{"formula": "orthorhombic Y₂MnFe₃Al₄C₂", "sg": "Fmmm, orthorhombic", "xc": "AM05", "density of states within about 0.4 eV of the Fermi level [states/eV per atom]": 0.641}
{"formula": "tetragonal Pd₈SiGe₃", "sg": "I4mm, tetragonal", "xc": "hybrid DFT (HSE06)", "calculated band gap [eV]": 0.00}
{"formula": "rhombohedral Ag₂InSnSb₂", "sg": "R3m, rhombohedral", "case": "-2.25% uniaxial strain along [0001], other dimensions held", "xc": "DFT-PBEsol", "remark": "without LO-TO splitting", "highest zone-center phonon [cm-1]": 147}
{"formula": "hexagonal VTe₂", "sg": "P6̄m2, hexagonal", "case": "+1% biaxial strain in the (0001) plane", "xc": "optB88-vdW+U", "largest spin moment on one atom [μB]": 1.967}
{"formula": "Ga3AlAs2Sb2", "sg": "R3m", "xc": "hybrid DFT (HSE06)", "calculated band gap [eV]": 0.30}
{"formula": "TaNb4N5", "sg": "P-6m2", "xc": "DFT (r2SCAN)", "formation energy [eV/atom]": -1.34}
{"formula": "tetragonal Na₂BaSnO₄", "sg": "I4̄2m, tetragonal", "xc": "r²SCAN+D3(BJ)", "formation energy [eV/atom]": -2.12}
{"formula": "NiPt5Fe2", "sg": "I4/mmm", "xc": "BEEF-vdW", "volume [Å³/atom]": 14.6}
{"formula": "GeBi2Se4", "sg": "R3m", "xc": "r²SCAN+rVV10", "remark": "doubtful: the gap is so narrow that the bands may be inverted", "hole mass (harmonic mean over directions) [m_e]": 0.377}
{"formula": "ZnCdSe2", "sg": "P3m1", "case": "1 + 1 superlattice", "xc": "DFT (r2SCAN)", "remark": "doubtful: two programs disagree under PBEsol", "lattice thermal conductivity along the c axis at 300 K [W/(m K)]": 5.967}
{"formula": "monoclinic Sr₃Ca₃Pt₃AgAu₂", "sg": "C2, monoclinic", "xc": "SevenNet-0 (machine-learned potential)", "bulk modulus [GPa]": 50}
{"formula": "tetragonal Ca₄PAsO", "sg": "I4mm, tetragonal", "xc": "DFT (r2SCAN)", "volume [Å³/atom]": 22.3}
{"formula": "tetragonal TiCu₃Zn₄", "sg": "P4/mmm, tetragonal", "xc": "hybrid DFT (HSE06)", "remark": "without LO-TO splitting", "highest zone-center phonon [cm-1]": 260}
{"formula": "rock-salt ZrN", "case": "+1.5% biaxial strain in the (111) plane", "xc": "DFT (r2SCAN)", "resistivity times mean free path, ρλ (in the basal plane) [10⁻¹⁶ Ω m²]": 6.825, "resistivity times mean free path, ρλ (along c) [10⁻¹⁶ Ω m²]": 6.880, "energy relative to the unstrained cell [meV/atom]": 7.197, "mean in-plane stress, positive in tension [GPa]": 6.375}
{"formula": "In7AlSb8", "sg": "F-43m", "xc": "PET-MAD-S 1.6+D3(BJ) (machine-learned potential)", "mean lattice thermal conductivity at 300 K [W/(m K)]": 10.36, "mean lattice thermal conductivity at 300 K with a single isotope of each element [W/(m K)]": 10.41}
{"formula": "orthorhombic VMo₂", "sg": "Cmcm, orthorhombic", "xc": "hybrid DFT (HSE06)", "remark": "doubtful: it includes the strain energy of another functional's geometry", "formation energy [eV/atom]": -0.12}
{"formula": "tetragonal LiGaSe₂", "sg": "P4̄m2, tetragonal", "xc": "BEEF-vdW", "electron effective mass [m_e]": 0.17}
{"formula": "InGa4P2Bi3", "sg": "R3m", "xc": "rev-vdW-DF2", "density of states within about 0.2 eV of the Fermi level [states/eV per atom]": 0.108}
{"formula": "CdHg2Zn2Se5", "sg": "R3m", "xc": "DFT (LDA)", "remark": "doubtful: it includes the strain energy of another functional's geometry", "formation energy [eV/atom]": -0.40}
{"formula": "monoclinic MgZn₅S₄Te₂", "sg": "Cm, monoclinic", "xc": "OFR2", "calculated band gap [eV]": 1.19}
{"formula": "hexagonal Ba₃B₂Sn₃O₁₂", "sg": "P6̄2m, hexagonal", "xc": "DFT (LDA)", "remark": "doubtful: it includes the strain energy of another functional's geometry", "formation energy [eV/atom]": -2.63}
{"formula": "cubic InNbO₄", "sg": "F4̄3m, cubic", "xc": "BEEF-vdW", "remark": "without LO-TO splitting", "highest zone-center phonon [cm-1]": 945, "experimental value": "InNbO4 (P2/c): highest zone-centre phonon = 817 cm⁻¹ (powder, Raman spectroscopy)"}
{"formula": "monoclinic LuBiO₄", "sg": "C2/c, monoclinic", "xc": "DFT (r2SCAN)", "calculated band gap [eV]": 0.99}
{"formula": "trigonal Sr₂H₃Br", "sg": "P3̄m1, trigonal", "xc": "hybrid DFT (HSE06)", "remark": "without LO-TO splitting", "highest zone-center phonon [cm-1]": 1005}